Computed values

* PtTe [R-3m], isolated sheet, 2 layers: PBE+D3(BJ) computed electronic band gap 0.00 eV [experimental value: bulk PtTe (R-3m): band gap 0 eV (a metal, no gap)]
* β-MoSi<sub>2</sub>, (0001) face, 4.4 Å film: AM05 (remark: doubtful: it includes the strain energy of another functional's geometry) surface formation energy 2.35 J/m^2
* Nowotny–Juza LiZnAs: r²SCAN shear modulus (VRH average) 46.97 GPa, Young's modulus (Voigt–Reuss–Hill average) 112.2 GPa, elastic tensor component C<sub>11</sub> 115.3 GPa, elastic tensor component C<sub>12</sub> 34.02 GPa, elastic tensor component C<sub>44</sub> 51.73 GPa, Hill-averaged Poisson ratio 0.194
* ordered WSe<sub>1.5</sub>S<sub>0.5</sub> [Cm], isolated sheet, 2 layers: DFT-LDA computed electronic band gap 1.16 eV
* B2 CoFe, (110) face, 12.1 Å film: SevenNet-0 (machine-learned potential) surface formation energy 1.99 J/m^2
* Ge<sub>3</sub>Si<sub>2</sub>C<sub>3</sub> [P3m1], (11-20) face, 8.2 Å film: PET-OMat-S (machine-learned potential) surface formation energy 0.87 J/m^2
* ScLiSn [F-43m], neutral V<sub>Sc</sub>, 24-atom cell: GGA-PBE mean outward NN displacement Δr around the defect -0.862 angstrom, maximum atomic displacement in the host lattice 0.862 angstrom
* Al<sub>6</sub>SbP<sub>2</sub>As<sub>3</sub> [P31m]: PBE+D3(BJ) electron effective mass m* 0.31 m₀
* Ba<sub>2</sub>SrZr<sub>3</sub>O<sub>9</sub> [P-3m1]: GGA-PBE energy of mixing ΔE<sub>mix</sub> (reference states: BaZrO<sub>3</sub> and SrZrO<sub>3</sub>, both in space group Pm-3m) 1.693 meV/atom
* ordered PbS<sub>0.5</sub>Se<sub>0.5</sub> [R-3m]: optB88-vdW (remark: doubtful: it includes the strain energy of another functional's geometry) ΔH<sub>f</sub> -0.68 eV per atom
* SnPt3S2Se6 [P3m1], neutral Pt vacancy (site 1 of 3), 36-atom cell: r2SCAN+D3(BJ)-ATM (remark: doubtful) DOS near E<sub>F</sub> (about ±0.4 eV) 0.301 states/eV per atom
* BiSbSeTe<sub>2</sub> [C2/m], isolated sheet, 3 layers: HSE06@PBE computed smallest direct gap 0.527 eV
* Rh<sub>2</sub>Sn [Pnma]: GGA-PBEsol length of lattice vector a 5.528 angstrom, b 4.212 angstrom, length of lattice vector c 8.036 angstrom, mass per unit volume 11.52 g/cm³, mean nearest-neighbor separation 2.651 angstrom, minimum distance between any two atoms 2.640 angstrom [experimental value: a = 5.52, b = 4.221, c = 8.209 Å (diffraction, on the paper's own axes)]
* Na<sub>2</sub>In<sub>3</sub>Pb<sub>3</sub> [Pmmm]: PET-OMat-S (machine-learned potential) shear modulus (VRH average) 11.20 GPa, Young's modulus (Voigt–Reuss–Hill average) 29.92 GPa
* PbSb<sub>2</sub>Te<sub>4</sub> [R-3m], isolated sheet, 2 layers: r2SCAN+rVV10 electron affinity 4.33 eV
* NiZnSn<sub>2</sub> [P-3m1], (11-20) face, 6.2 Å film: PET-OMat-S (machine-learned potential) surface formation energy 0.78 J/m^2